Simulation summary

Crystal, Space group, System, Functional, Remark, Result, measured
WMo2N3, "Cmc21, #36", -, r2SCAN, -, computed band-gap energy 0.00 eV, -
CSi7, "P-4m2, #115", -, PET-OMat-S (machine-learned potential), -, bulk elastic modulus 101 GPa, -
SnS, -, nanosheet, PBE, -, effective mass of electrons 0.19 m₀, -
Hf2InC MAX phase, P63/mmc, -, PBEsol, doubtful: it includes the strain energy of another functional's geometry, ΔH_f -0.77 eV/atom, -
Ti2MnS2Se2, "C2/m, #12", -, PBEsol, -, volume 17.0 Å^3/atom, -
Pd4SiGe3, "Pm, #6", -, LDA, doubtful: it includes the strain energy of another functional's geometry, ΔH_f -0.51 eV/atom, -
cubic MoBaO3, -, -, PBEsol, -, a-axis length 4.013 Å; crystallographic density D_x 7.225 g/cm3; average nearest-neighbor distance 2.173 Å, "a = 4.04 Å (perovskite type), density 7.08 g/cm³ (cubic perovskite, theoretical density)"
hexagonal CrSi2, -, under 3 GPa pressure, PBEsol, -, volume 11.4 Å^3/atom, CrSi2 (P6422) at ambient pressure: volume 12.02 Å³/atom (diffraction)
Pb2ZrTiO6, R3m, +0.8% biaxial strain in the (0001) plane, LDA, -, effective mass of electrons 1.28 m₀, -
Si2GeO6, "C222, #21", under 10 GPa pressure, PBE, -, effective mass of electrons 0.56 m₀, -
Ni2PdRuGe4, "Pm, #6", -, MACE-MPA-0 (machine-learned potential), without LO-TO splitting, highest-frequency Γ mode without LO–TO splitting 254 1/cm, -
V2CoFeO6, "P-1, #2", -, PBE+U, -, maximum spin magnetic moment on a single atom 3.720 μ_B, -
NbTa3Li2Ag2O12, "R3, #146", (0001) plane strained biaxially by -0.8%, PET-OMat-S (machine-learned potential), -, volume 11.8 Å^3/atom, -
CuC5N3H4S, P21, -, PBE+D3(BJ), -, d_min(Cu–first shell) 1.885 Å; longest Cu–neighbour distance in the first coordination sphere 1.987 Å, -
GaAs, P4/mmm, -, PET-MAD-S 1.6 (machine-learned potential), -, second-order elastic constant C11 121.9 GPa; second-order elastic constant C12 41.12 GPa; second-order elastic constant C13 43.20 GPa; second-order elastic constant C33 77.28 GPa; second-order elastic constant C44 -8.26 GPa, -
NbScO4, "P-4m2, #115", -, PBE, doubtful, effective mass of electrons 0.61 m₀, -